| formula | space group | case | functional | remark | result | experimental value |
|---|---|---|---|---|---|---|
| TaNbCrFe | P4mm | (110) surface, 8.6 Å film | HISS | doubtful: it includes the strain energy of another functional's geometry | surface formation energy 2.1 J/m^2 | - |
| LiSc2BiO6 | R3 | neutral Cu interstitial, 40-atom cell | EV93 | - | net spin magnetic moment per cell 1 Bohr magnetons; largest local magnetic moment (spin contribution) 0.583 Bohr magnetons | - |
| monoclinic Al6Ag5 | C2/m | - | EAM (force field) | - | atomic volume 17 Å³/atom | - |
| monoclinic ordered Ge3.5Si3.5C | Cm | neutral interstitial Si (Si_i), pure-element reservoirs, 32-atom supercell | HSE06 | doubtful: it includes the strain energy of another functional's geometry | ΔE_f 1.4 eV | - |
| In3Ga5P7As | Pmm2 | neutral In-on-P antisite (site 1 of 7), 32-atom cell | AM05 | doubtful | net spin magnetic moment per cell 0.222 Bohr magnetons; largest local magnetic moment (spin contribution) 0.059 Bohr magnetons | - |
| RbKCl2F12 | R-3 | - | r²SCAN | - | hole effective mass (harmonic mean over directions) 5.762 m_e; enthalpy of mixing ΔH_mix from the R-3 end members KClF6 and RbClF6 0.968 meV atom⁻¹ | - |
| (11-20)-oriented rhombohedral CuNiBa2 surface | R3m | 6.4 Å thick layer | LDA | - | density of states within about 0.2 eV of the Fermi energy 0.633 states/eV per atom | - |
| (10-11)-oriented rhombohedral SnCaO3 surface | R-3 | 18.2 Å thick layer | HISS+SOC | - | ionization energy 6.7 eV | SnCaO3 (Pnma): ionisation energy = 8.305 eV (film, 12 nm, in situ UPS) |
| GaN | - | Sc at the Ga position (Sc_Ga), sublattice concentration 1/18 | PBEsol | doubtful | extinction coefficient k at 193 nm 1.440 | - |
| hexagonal Y2O3 | P-3m1 | Na at the Y position (Na_Y), sublattice concentration 1/18 | MACE-MPA-0 (machine-learned potential) | - | substitution energy 6.2 eV | - |
| tetragonal In2ZnPt9 | P4/mmm | neutral antisite In on the Pt sublattice (In_Pt) (site 3 of 4), 24-atom host supercell | r2SCAN+SOC | - | density of states within about 0.4 eV of the Fermi energy 0.558 states/eV per atom | - |
| WCo2Al | P4/mmm | (110) surface, 5.7 Å film | HSE06 | - | density of states within about 0.2 eV of the Fermi energy 0.528 states/eV per atom | - |
| hexagonal IrRu3 | P63/mmc | Cu at the Ru position (Cu_Ru), sublattice concentration 1/18 | r²SCAN | - | lattice constant a 5.413 Å; unit cell dimension c 4.289 Å; avg. dopant–NN distance (12 neighbors) 2.683 Å; ΔV/V (per-atom volumes) -0.362 % | - |
| tetragonal Fe2SrBaO6 | P4/mmm | - | MS-B86bl | - | density of states within about 0.4 eV of the Fermi energy 0.202 states/eV per atom; spin polarization near E_F -14.28 %; largest local magnetic moment (spin contribution) 3.198 Bohr magnetons | - |
| CuHf6Te2 | - | (10-10) thin film, around 13 Å in thickness, indices relative to the ordered structure's axes, outermost Hf exchanged for Ti | PBEsol | - | magnetic moment per atom 0.2 μ_B/atom | - |
| Y2C3N6 | P-1 | Pd substituting for Y, 1 in 6 | DD-RSH-CAM | doubtful: a hybrid seldom loses a moment, so this one has probably kept a false state from its start | calculated largest eigenvalue gap in the neighborhood of the Fermi level 1.528 eV; calculated HOMO-LUMO energy gap ΔE_HL 0.000 eV; net spin magnetic moment per cell 0.000 Bohr magnetons; largest local magnetic moment (spin contribution) 0.000 Bohr magnetons | - |
| orthorhombic AlIn5P4Sb2 | Pmm2 | - | MVS | - | calculated largest eigenvalue gap in the neighborhood of the Fermi level 1.125 eV; calculated HOMO-LUMO energy gap ΔE_HL 1.125 eV | - |
| tetragonal Au4La3Sr | P4/mmm | neutral antisite Sr on the La sublattice (Sr_La) (site 3 of 3), 32-atom host supercell | PBEsol | - | density of states within about 0.4 eV of the Fermi energy 0.766 states/eV per atom | - |
| orthorhombic Zn4RhIrCa2 | Amm2 | - | HSEsol+SOC | - | atomic volume 19 Å³/atom | - |
| monoclinic Mg2Si3O8 | C2/m | - | r2SCAN-L | - | calculated VBM–CBM gap 5.8 eV | - |
| orthorhombic ZnBeS2 | Pmn21 | - | r²SCAN | - | formation enthalpy -1.1 eV atom⁻¹ | - |
| Mg2ZnN2 | I4/mmm | (110) surface, 13.3 Å film | HSE06 | - | calculated minimum direct energy gap 1.841 eV | - |
| (001)-oriented orthorhombic InAgSr3 surface | Cmcm | 5.6 Å thick layer | r2SCAN+D3(BJ)-ATM | doubtful | density of states within about 0.2 eV of the Fermi energy 0.920 states/eV per atom | - |
| Ti6GaSi | P-6m2 | As substituting for Si, 1 in 6 | LDA | doubtful: it includes the strain energy of another functional's geometry | substitution energy -0.2 eV | - |
| Hf2V3Fe | P63/mmc | - | PET-OMat-S (machine-learned potential) | - | bulk modulus 150 GPa | - |
| RbUO3 | Pm-3m | Cs substituting for Rb, 1 in 7 | HSE06 | doubtful | calculated largest eigenvalue gap in the neighborhood of the Fermi level 3.398 eV | - |
| tetragonal ZnIr4La2Ge3 | P-4m2 | neutral antisite Ge on the Ir sublattice (Ge_Ir) (site 1 of 3), pure-element reservoirs, 30-atom supercell | optB88-vdW | doubtful: it includes the strain energy of another functional's geometry | ΔE_f 1.7 eV | - |
| Ge8SSe6Te | Pm | - | r2SCAN+rVV10+SOC | - | calculated largest eigenvalue gap in the neighborhood of the Fermi level 0.899 eV; calculated HOMO-LUMO energy gap ΔE_HL 0.899 eV | - |
| (11-20)-oriented rhombohedral AgBa2Si surface | R3m | 4.6 Å thick layer | HSEsol | - | calculated VBM–CBM gap 0.0 eV | - |
| tetragonal Ru2VMg | P4/mmm | neutral vanadium monovacancy (v_V), pure-element reservoirs, 32-atom supercell | PBEsol | - | ΔE_f 4.3 eV | - |
| Be2In4SiGeN8 | Amm2 | - | r²SCAN | - | atomic volume 12 Å³/atom | - |
| Pd3ZnIn2 | P4/mmm | (110) surface, 11.2 Å film | HSE06 | doubtful: it includes the strain energy of another functional's geometry | surface formation energy 1.0 J/m^2 | - |